DFT results

Task: estimate the HSE06 result for half-Heusler TiIrAs (F-43m) (+0.5% biaxial strain in the (001) plane).
Answer: theoretical energy band gap 1.50 eV

Q: What does r2SCAN+D3(BJ) give for orthorhombic K2 Pd3 Se4 (Fmmm)?
A: The theoretical energy band gap is 0.74 eV.

Task: estimate the HSEsol result for tetragonal Al2 Cu1 Ni1 Pt2 Ti2 (P-4m2).
Answer: theoretical energy band gap 0.00 eV

Task: estimate the WC result for tetragonal In1 P1 (P42/mnm).
Answer: theoretical energy band gap 0.61 eV
In the lab, In1 P1 (phase not stated) shows a band gap of 1.35 eV (p-type layer).

Task: estimate the B3LYP result for orthorhombic Ba1 O3 Pt1 (Cmcm) (using the SrPtO3 cell parameters).
Answer: theoretical energy band gap 2.75 eV

Task: estimate the evGW@r2SCAN result for ScCd3AlO6 (R3m) (at 8 GPa).
Answer: theoretical energy band gap 2.47 eV

Q: What does HISS give for orthorhombic Mo1 Si8 V1 W2 (Cmmm)?
A: The theoretical energy band gap is 0.00 eV.

Task: estimate the PBEsol result for orthorhombic Ga1 Li1 S1 Te1 (I212121).
Answer: theoretical energy band gap 2.10 eV

Task: estimate the HISS result for hexagonal Se1 Ti2 (P63/mmc) (using the Ti2S cell parameters).
Answer: theoretical energy band gap 0.00 eV

Task: estimate the r2SCAN result for tetragonal Ga2 Ta1 Ti4 V1 (I4/mmm) (-2% (001) biaxial strain).
Answer: theoretical energy band gap 0.00 eV

Task: estimate the DD-PBE0 result for tetragonal ordered MgS0.5Se0.5 (P-4m2).
Answer: theoretical energy band gap 4.36 eV

Task: estimate the GAM result for triclinic ordered TaAs1.25P0.75 (P1).
Answer: theoretical energy band gap 0.00 eV

Task: estimate the PBEsol result for cubic Ru1 Te1 Ti1 (F-43m).
Answer: theoretical energy band gap 0.75 eV

Task: estimate the HSEsol result for α-FeSi2 (ε_[001] = -2%, uniaxial).
Answer: theoretical energy band gap 0.00 eV
Experimentally, unstrained FeSi2 (beta (orthorhombic), Cmce) has a band gap of 0.81 eV (single crystal, 4 K, optical transmission).

Q: What does PBE0 give for cubic Ge1 Mg2 Se4 (Fd-3m) (at 3 GPa)?
A: The theoretical energy band gap is 0.98 eV.
Measurements on Ge1 Mg2 Se4 (orthorhombic, Pnma) at ambient pressure find a band gap of 2.02 eV (single crystal).

Q: What does HSE06 give for trigonal C1 Ge1 Sn6 (P3m1)?
A: The theoretical energy band gap is 0.00 eV.